According to DFT-r2SCAN, platinum monogermanide (#198) has a volume of 16 Å³ per atom. Experimentally, PtGe (Pnma) has a volume of 16.08 Å³/atom (diffraction).
At the DFT-PBEsol level, rock-salt germanium monosulfide (#225) shows a volume of 19 Å³ per atom. Measurements on GeS (Pnma) find a volume of 20.54 Å³/atom (diffraction).